Simulation summary

Calculations on FeMn4Sb4 in P-6m2 with r2SCAN yield an atomic volume of 20 Å³ per atom.
Calculations on LiNiCrO3 in C2/m with r2SCAN+U yield a total magnetic moment per atom of 0.0 μB/atom.
With r2SCAN, we obtain for Li4GeO4 in Pc a D_calc of 3.64 g/cc, an energy relative to competing phases of 126 meV/atom and a cohesion energy of 4.42 eV per atom.
Calculations on LiTaS3 in C2/m with r2SCAN yield a total magnetic moment per atom of 0.0 μB/atom.
With r2SCAN, we obtain for FeSeS in P21/c a D_calc of 6.18 g/cc and a cohesion energy of 3.78 eV per atom.
Calculations on GaDySb2 in Cmcm with r2SCAN yield a D_calc of 7.54 g/cc, an energy relative to competing phases of 116 meV/atom and a D(EF) of 0.21 per eV per atom.
With HSE06, we obtain for BiAgSe2 in P63mc a calculated VBM–CBM gap of 0.8 eV. Experimentally, BiAgSe2 (P-3m1) has a band gap of 0.6 eV (at an unstated temperature).
Calculations on ZnCd5Ca2Ba in C2/m with r2SCAN yield a total magnetic moment per atom of 0.0 μB/atom.
Calculations on BeMgTe2 in I-42d with HSEsol yield a calculated VBM–CBM gap of 2.7 eV.
With r2SCAN+rVV10, we obtain for Rb2CuAuBr6 in I4/mmm an atomic volume of 30 Å³ per atom.
Calculations on RuBaO4 in I41/a (bands: r2scan) with constrained RPA (on r2SCAN's bands without spin) yield a Hubbard parameter U of the frontier d bands in the constrained random-phase approximation of 3.4 eV, an on-site exchange interaction J of the frontier d bands in the constrained random-phase approximation of 0.22 eV, a U_cRPA/W for the frontier d states of 5.45 and an energy needed to transfer an electron from one ion to another, normalized by its orbitals' broadening from hopping of 6.82.
Calculations on KCrF3 in P3121 with PBE yield a formation energy per atom of -2.5 eV per atom.